compound  symmetry  system  functional  remark  result  measured
MgZr(BO3)2  R-3  -  r²SCAN  -  volume 10 Å³ per atom  -
beta-SrAl₂O₄  P6₃, #173  -  r²SCAN  -  formation energy -3.3 eV per atom  SrAl2O4 (P21): formation enthalpy = -2325 kJ/mol (298 K, Barin's thermochemical tables)
Cu1 K1 O1(1 1 0)  I4/mmm, #139  sites: 1  RPA, on RPBE's structures  relaxed again to a volume 9% larger than its try's  adsorption energy of CO in the RPA 0.05 eV  -
Bi3 In1 Se6  R3m, #160  -  HSE06+D3  -  calculated least direct gap 0.77 eV; calculated band gap with spin-orbit coupling 0.07 eV; density 7.63 g/cm³; energy above competing phases 2 meV/atom  Bi1.5In0.5Se3 (alloy, R-3m): band gap = 0.6 eV (film, optical)
Sb3 Y5  P6₃/mcm, #193  -  r2SCAN+rVV10  -  volume 27 Å³ per atom  -
O4 P1 Tl1 Zn1  P2₁, #4  -  HSE06  -  calculated least direct gap 5.19 eV; calculated band gap with spin-orbit coupling 4.91 eV; density 5.56 g/cm³; energy above competing phases -20 meV/atom  -
Mg1 Si16 Zr15  Cm, #8  -  r²SCAN  -  formation energy -0.9 eV per atom  -
Sr2Au3As  Imm2  interstitial H  r²SCAN  -  change of the cell's net moment with one H atom added 0.00 μB  -
Ge1 O4 Sn1  P4̄2₁m, #113  -  r²SCAN  -  density 6.63 g/cm³; energy above competing phases 41 meV/atom; cohesive energy 4.89 eV/atom  -
WTe2  Pmn21  (001) surface  r2SCAN+D4  -  surface energy 0.1 J/m²  -
In3 S6 Y1  P2₁/m, #11  -  r2SCAN+rVV10  -  bulk modulus 76 GPa  -
B12 Y1(3 3 1)  Fm3̄m, #225  -  r2SCAN+rVV10  -  surface energy 3.0 J/m²  -
LiIr  P-6m2  -  r²SCAN  -  formation energy -0.3 eV per atom  -
Ir2 La2 Si1  C2/c, #15  neutral Ir-site vacancy, Ir-rich  r²SCAN  -  formation energy 2.1 eV  -
Ca3Ga3NbSi2O14  P321  -  r2SCAN+rVV10  -  shear modulus 42 GPa; Young's modulus 113 GPa  -
BaMg2O3  Immm  -  r²SCAN  -  volume 13 Å³ per atom  -
Fe4 Ni15 Si1  P4/mmm, #123  -  r²SCAN  -  density 8.73 g/cm³; energy above competing phases 9 meV/atom; cohesive energy 4.84 eV/atom; states at Fermi level 0.62 per eV per atom  -
Ag2ZnIn2S5  C2221  neutral S vacancy  r2SCAN+rVV10  -  change of the net moment by a vacancy 0.00 μB  -
Mg3 O6 Te1  R3̄, #148  -  DD-r2SCANH with spin-orbit coupling  -  calculated band gap 7.1 eV  -
MoRu7  P-6m2  -  r²SCAN  -  formation energy 0.0 eV per atom  -
Ir8 Mn1  I4/mmm, #139  interstitial He atom  r²SCAN  -  binding energy of one added He atom -5.42 eV; volume that one added He atom takes up 7.0 Å³; change of the cell's net moment with one He atom added 0.28 μB  -
Ba2ZnO3  Pnma  -  r²SCAN  -  net magnetic moment 0.0 μB per atom  -
As2 Co1 U1  P4/nmm, #129  -  r²SCAN  -  shear modulus 65 GPa; Young's modulus 162 GPa  -
Co1 Ge2 Hf2(1 1 2̄)  C2/m, #12  no spin  r²SCAN  -  work function 4.2 eV  -